Crystal	Symmetry	System	Theory	Calculated band gap Eg [eV]	experiment
2H-SnS2	-	free-standing 2D crystal, 1 layer	HSE03	2.21	SnS2 (P-3m1): band gap 2.27 eV (monolayer)
RbCsSiBrI5	Imm2	-	HSE06@PBE	0.87	-
(100) Ga2S2Se surface	Imm2	3.7 Å film	HSE06@PBE	3.46	-
Rh	-	(110) film, about 8 Å thick, with Cu for the outermost Rh	PBE	0.00	-
(111) L12 Co3Ta surface	-	8.3 Å film	WC	0.00	-
ordered Sn0.5Ge0.5SSe	Pm	free-standing 2D crystal, 1 layer	PBE+D3(BJ)	0.40	-
ordered Sc0.5In0.125Al0.375N	P2/m	-	rev-vdW-DF2	0.79	-
MgZnO2	R-3m	(11-20) surface, 7.6 Å film	PBE0@PBE	3.25	Mg0.5Zn0.5O (alloy): band gap 4.5 eV (film)
ordered Sb2S2.5Se0.5	Cm	free-standing 2D crystal, 1 layer	GLLB-SC	1.41	-
Cu3Mn9CN2	P-3m1	-	PBE	0.00	-
(010) AuRbI3 surface	C2/m	11.8 Å film	PBEsol	0.76	bulk AuRbI3 (distorted double perovskite, monoclinic, C2/m): band gap 1.11 eV (powder absorption spectroscopy)
Ti2SiTe6	C2/m	(010) surface, 7.3 Å film	PBE	0.45	-
(100) rutile SnO2 surface	-	4.8 Å film	HSE06@PBE	3.26	SnO2 (P42/mnm): band gap 3.6 eV (n-type)
(010) ordered Sn0.5Si0.5O2 surface	Cmmm	6.4 Å film	PBEsol	1.64	-
ordered Ga0.75Al0.25As0.5P0.25Sb0.25	Pm	-	PW91	0.29	-
SnSSe	P2/m	free-standing 2D crystal, 2 layers	PBE0	2.15	SnSSe (alloy, P-3m1): band gap 1.59 eV (nanostructure, diffuse reflectance)